Simulation summary

Q: What does hybrid DFT (HSE06) give for Na5Y4Si4O16F (space group I-4)?
A: The calculated direct gap Eg^dir is 6.73 eV.

Task: estimate the hybrid DFT (HSE06) result for alpha-zirconium chloronitride (space group Pmmn).
Answer: calculated direct gap Eg^dir 2.91 eV
Experiment gives ZrNCl (R-3m) a smallest direct gap of 3.4 eV (at an unstated temperature, by optical absorption).

Task: estimate the hybrid DFT (HSE06) result for InBP2O8 (space group I-4).
Answer: calculated direct gap Eg^dir 5.96 eV

Q: What does hybrid DFT (HSE06) give for La2InGaO6 (space group P21/c)?
A: The calculated direct gap Eg^dir is 4.89 eV.